Formula; Space group; Case; Functional; Theoretical band gap [eV]; experiment
CrSBr; Pmmn; at 2 GPa; HSEsol; 1.60; CrSBr (Pmmn) at ambient pressure: optical gap = 1.34 eV (295 K, exciton resonance from polarised reflectance)
Tl2SnTe3 (thallium tin telluride); C2/m, no. 12; (001) in-plane biaxial strain of +1.2%; GLLB-SC; 0.42; -
ZrTa3AlC5; R3m; -2.25% uniaxial strain along [0001]; GGA-PBEsol; 0.00; -
MgCd2Zn5Te8 (magnesium cadmium zinc telluride); P3m1, no. 156; -; HSEsol; 1.60; -
intermetallic Cr2In; I4/mmm, no. 139; -; LDA+SOC; 0.00; -
2H-tungsten ditelluride; P63/mmc, no. 194; -; GW (G0W0@PBE); 1.10; WTe2 (1T', 6-layer polytype): band gap = 0.06 eV (quantum spin Hall monolayer on bilayer graphene/6H-SiC, ARPES)
Li2TaNbO6; R-3; -1% biaxial strain in the (0001) plane; HSE06@PBE; 4.75; -
ordered Ga0.5Al0.5N; P3m1, no. 156; (11-20) in-plane biaxial strain of +1.5%; GW (G0W0@PBE); 3.75; -
ordered In0.25Al0.75Sb; Pmm2, no. 25; (100) in-plane biaxial strain of -0.75%; GGA-PBE; 0.79; -
ordered W0.5Mo0.5S2; P-6m2, no. 187; +1.2% uniaxial deformation along [0001]; LDA; 0.81; unstrained W0.5Mo0.5S2 (alloy, P63/mmc): band gap = 1.4 eV (photoluminescence at ambient conditions)
wurtzite zinc sulphide; -; -; r²SCAN; 2.79; band gap = 3.91 eV (2H, 2 K, gap at Gamma)
Sr2ZrSnO6 (strontium zirconium tin oxide); Amm2, no. 38; -; PBEsol0; 5.01; -
BaCaZr2O6 (barium calcium zirconium oxide); I-42m, no. 121; -; SCAN; 4.27; -
Te2MoO9; P-3m1; -; HSE06; 1.41; -
GeSO3; P21/m, no. 11; -; HSE06@PBE; 4.41; -
ordered Ge0.5Si0.5O2; Cmmm, no. 65; -; HSE06@PBE; 4.63; -
BaAu4Bi2; R-3m; +2% biaxial strain in the (0001) plane; LDA (VWN); 0.00; -
Y2Sc3AlN6 (yttrium scandium aluminum nitride); C2/m, no. 12; -; GW (G0W0@PBEsol); 0.96; -
carbon; Fd-3m, no. 227; -; GW (G0W0@PBE); 5.46; band gap = 5.4 eV (diamond, 298 K)
α-quartz SiO2; P3221; -; PBE0@PBE; 8.44; band gap = 9.0 eV (quartz, approximate)
Sn2S3O12; R-3, no. 148; (0001) in-plane biaxial strain of -3%; rev-vdW-DF2; 2.99; -
hafnium silicate; I41md, no. 109; -; revTPSS; 3.44; HfSiO4 (amorphous): band gap = 6.0 eV
CuAu-I ordered InGaAs2; P-4m2; -; r²SCAN+rVV10; 0.35; Ga0.5In0.5As (alloy, F-43m): band gap = 0.72 eV (polycrystal, 300 K, direct, n = 5e16 to 2.5e18 cm-3, photoconductivity)
intermetallic PdPt; R-3m, no. 166; -; r²SCAN+rVV10; 0.00; -
WMoS2Se2; P3m1, no. 156; -; optB88-vdW; 0.72; WMoS2Se2 (alloy, P63/mmc): optical gap = 1.74 eV (nanostructure, UV-Vis absorbance)
PbZnSeTe; P3m1, no. 156; -; RPBE; 0.99; -
ψ-Au3In2; -; -; r²SCAN; 0.00; -
Ga2AlPAs2; P3m1, no. 156; (0001) in-plane biaxial strain of +1%; HSE06@PBE; 1.39; -
Na6CdI8; Fm-3m; -; GGA-PBEsol; 2.57; -
ZrMn4Al8; I4/mmm; -; LDA; 0.00; -
LaY2LuO6 (lanthanum yttrium lutetium oxide); Pm, no. 6; applied [001]–[010] shear of +2.25%; GGA-PBEsol; 3.94; -
InGa2Al3N6 (indium gallium aluminum nitride); P31m, no. 157; -; HSE06@PBE; 3.42; -